We ran MACE-MPA-0 (machine-learned potential) on VMn2Ge (space group No. 123) (+2.4% equibiaxial strain in (100)) and found that its volume per atom is 12.6 Å³/atom. When Ba3SrPd4Te4 (space group C2) (+1.5% biaxial strain in the (010) plane) is calculated with DFT (PBEsol), the volume per atom is 28.4 Å³/atom. We ran PBEsol+U on TbOF (space group No. 67) and found that its volume per atom is 11.8 Å³/atom. When MgZnGe (space group No. 194) is calculated with HSE06 hybrid DFT, the volume per atom is 18.9 Å³/atom. When Ti4AgAl5 (space group No. 123) is calculated with r2SCAN meta-GGA, the volume per atom is 16.1 Å³/atom. Experiment gives C20H20AsF6O4S12 (P-1) at ambient pressure a volume of 12.47 Å³/atom (293 K, diffraction). We ran HSE06+D3(BJ) on C20H20AsF6O4S12 (space group No. 2) (pressurized to 2 GPa) and found that its volume per atom is 10.6 Å³/atom. When PoBiBr (space group No. 156) (+2% [11-20] uniaxial strain) is calculated with optB88-vdW, the volume per atom is 36.9 Å³/atom. In the lab, CoGa (Pm-3m) shows a volume of 11.92 Å³/atom (diffraction). When CsCl-type CoGa is calculated with DFT-LDA, the volume per atom is 11.2 Å³/atom. When Ni3Au4 (space group No. 139) (-1.2% [100] uniaxial strain) is calculated with PET-OMat-S (machine-learned potential), the volume per atom is 14.8 Å³/atom. When Ba2MnGa2O6 (space group No. 166) (pressurized to 5 GPa) is calculated with MACE-MPA-0 (machine-learned potential), the volume per atom is 15.3 Å³/atom. When TiBi2FeO6 (space group No. 148) (-3% equibiaxial strain in (0001)) is calculated with PET-OMat-S (machine-learned potential), the volume per atom is 12.6 Å³/atom. We ran r2SCAN+SOC on YLuAu6 (space group No. 25) (+0.75% [001] uniaxial strain) and found that its volume per atom is 19.3 Å³/atom. When BeCdHgSe3 (space group No. 156) (+0.5% equibiaxial strain in (0001)) is calculated with r2SCAN meta-GGA, the volume per atom is 25.2 Å³/atom. We ran DFT (PBEsol) on Ba3Sr5Mg (space group No. 44) (+1.5% equibiaxial strain in (010)) and found that its volume per atom is 50.3 Å³/atom. Experiment gives Bi2Se3 (R-3m) a volume of 28.38 Å³/atom (diffraction). When Bi2Se3 (space group P-3m1) is calculated with r2SCAN+D3(BJ), the volume per atom is 29.5 Å³/atom. When TaAg5Zn4 (space group No. 123) is calculated with DFT-LDA, the volume per atom is 14.9 Å³/atom. When MoMnAs (space group No. 215) (+1.5% [110] uniaxial strain) is calculated with DFT (PBEsol), the volume per atom is 15.2 Å³/atom. We ran r2SCAN meta-GGA on CoPtSi2 (space group No. 4) and found that its volume per atom is 12.5 Å³/atom. We ran r2SCAN meta-GGA on Na2ZnSiSe4 (space group No. 82) (pressurized to 2 GPa) and found that its volume per atom is 23.9 Å³/atom. When Ga6AsBi5 (space group No. 21) is calculated with DFT (PBEsol), the volume per atom is 30.0 Å³/atom. When Al2P2SnO8 (space group No. 147) is calculated with rev-vdW-DF2, the volume per atom is 17.0 Å³/atom. When KAgPtF6 (space group No. 149) (+2% equibiaxial strain in (0001)) is calculated with PET-OMat-S (machine-learned potential), the volume per atom is 18.8 Å³/atom. When BaAlInPo4 (space group No. 93) is calculated with PET-MAD-S 1.6 (machine-learned potential), the volume per atom is 39.6 Å³/atom. We ran DFT (PBEsol) on AgAuTl2Te8 (space group P-1) and found that its volume per atom is 28.8 Å³/atom. We ran EAM (force field) on MoAg (space group No. 221) and found that its volume per atom is 16.4 Å³/atom. We ran r2SCAN meta-GGA on Sc4CSeS2 (space group P-1) (+1.2% biaxial strain in the (001) plane) and found that its volume per atom is 17.4 Å³/atom. Experiment gives SiO2 (P3221) a volume of 12.56 Å³/atom (diffraction). We ran DFT (PBEsol) on silicon dioxide (space group No. 87) and found that its volume per atom is 9.5 Å³/atom. As measured, GaAs (F-43m) has a volume of 22.59 Å³/atom (diffraction). We ran DFT (PBEsol) on B1 gallium(III) arsenide and found that its volume per atom is 18.7 Å³/atom. We ran TM on Mg3S2Se (space group No. 44) and found that its volume per atom is 23.5 Å³/atom. When CsRbAuBr4 (space group No. 47) is calculated with r2SCAN meta-GGA, the volume per atom is 40.5 Å³/atom. When Cd6SSe2Te3 (space group No. 25) is calculated with Stillinger-Weber (force field), the volume per atom is 30.2 Å³/atom. When Fe6GaTl (space group No. 123) is calculated with r2SCAN meta-GGA, the volume per atom is 13.2 Å³/atom.